Calculated properties

CuPt-ordered InGaAs<sub>2</sub>, (11-20) slab, 4.2 Å thin film; GGA-PBE; calculated band gap 1.62 eV; vs lab value: Ga0.5In0.5As (alloy, F-43m): band gap 0.72 eV (polycrystal, 300 K, direct, n = 5e16 to 2.5e18 cm-3, photoconductivity)
Li<sub>4</sub>RhH<sub>4</sub> (lithium rhodium hydride) (I4/m, tetragonal), nitrogen at the hydrogen position, 1 of 16 replaced; SevenNet-l3i5 (machine-learned potential); substitution energy 0.47 eV
MgHgS2 (R3m), P substituting for S (next to 1 Hg and 3 Mg), 1 in 14; GGA-PBE (remark: doubtful); net spin moment of the cell 0.498 μB; largest spin moment on one atom 0.091 μB
AlSb, (110) film, about 13 Å thick; r²SCAN+rVV10; electron affinity 4.26 eV
Mg<sub>2</sub>CdCl<sub>6</sub> (magnesium cadmium chloride) (P-31m, trigonal); r²SCAN+rVV10; volume 22.8 Å³/atom
TlSbPBr (R3m, rhombohedral); GGA-PBEsol; volume 27.3 Å³/atom
TiSi3C4 (P3m1); HSE; calculated smallest direct gap 2.175 eV
In<sub>3</sub>Se<sub>2</sub>S (Cm, monoclinic); PBE+D3(BJ); hole mass (harmonic mean over directions) 0.147 m_e
α-quartz GeO2 (P3221), (0001) surface, 9.6 Å film; MS2; ionization energy 8.48 eV
AlBN2 (P-4m2), neutral Al vacancy, under -1.2% of biaxial strain in the (001) plane, 64-atom cell, from the pure elements; r²SCAN (remark: doubtful: it includes the strain energy of another functional's geometry); defect formation energy 6.88 eV
Ti<sub>2</sub>CSi (Pmn2<sub>1</sub>, orthorhombic), (100) slab, 6.0 Å thin film; GGA-PBEsol (remark: doubtful: it includes the strain energy of another functional's geometry); surface energy 2.37 J/m2
YF<sub>3</sub> (yttrium fluoride) (P-3m1, trigonal), (10-10) slab, 10.2 Å thin film; PBE0@PBE; calculated band gap 10.00 eV
Nb<sub>4</sub>CN<sub>4</sub> (I4/m, tetragonal); PET-OMat-S (machine-learned potential); elastic constant C44 105.6 GPa; highest zone-centre vibration of the computed cell 722.5 cm⁻¹; energy of mixing from Nb4N5 and Nb4C5 in the I4/m structure 6.259 meV/atom; Poisson's ratio (Hill average) 0.288; longitudinal speed of sound in a polycrystal 7.309 km/s; transverse speed of sound in a polycrystal 3.987 km/s
SiGe<sub>7</sub> (P-43m, cubic); PET-MAD-S 1.6 (machine-learned potential); shear modulus (Hill average) 39.52 GPa; Young's modulus (Hill average) 98.63 GPa; energy of mixing from Si and Ge in the Fd-3m structure 1.223 meV/atom; Poisson's ratio (Hill average) 0.248; Vickers hardness (empirical estimate) 5.968 GPa; longitudinal speed of sound in a polycrystal 4.885 km/s
trigonal Pb₃SSeTe (P3m1), (112̄0)-oriented surface, 8.6 Å film; HSE06@PBE; electron affinity 3.45 eV
Cd5HgS3Se3 (Pm); mBJ; hole mass (harmonic mean over directions) 0.411 m_e
AuAg2 (P-3m1), (0001) surface, 14.5 Å film; PET-OMat-S (machine-learned potential); surface energy 0.78 J/m2
WMoS<sub>4</sub> (tungsten molybdenum sulfide) (Pmma, orthorhombic), freestanding sheet, layer number N = 1; PET-OMat-S+D3(BJ) (machine-learned potential); cleavage energy 0.50 J/m2
Sn<sub>3</sub>Ge (tin germanide) (Cc, monoclinic); GGA-PBEsol; volume 28.4 Å³/atom
Ge<sub>2</sub>STe (Cm, monoclinic), neutral sulfur on the germanium site (next to 2 S and 1 Te), 36-site supercell; GGA-PBE; calculated widest gap near the Fermi level 0.272 eV; calculated gap between filled and empty levels 0.000 eV
Ge<sub>2</sub>SSe (P2<sub>1</sub>/m, monoclinic), freestanding sheet, 2-layer-thick film; WC; calculated band gap 1.06 eV; vs lab value: bulk Ge2SSe (alloy, Pnma): band gap 1.38 eV (polarised absorption and photoreflectance)
intermetallic NiAg<sub>3</sub> (Pm-3m, cubic); rSCAN (remark: doubtful: it includes the strain energy of another functional's geometry); energy of mixing from Ni and Ag in the Fm-3m structure 213.3 meV/atom
Ge<sub>5</sub>STe<sub>4</sub> (Cm, monoclinic), (010) slab, 6.1 Å thin film; GGA-PBE; electron affinity 4.22 eV
HfSeS (Cm); HSE06@PBE; calculated band gap 1.62 eV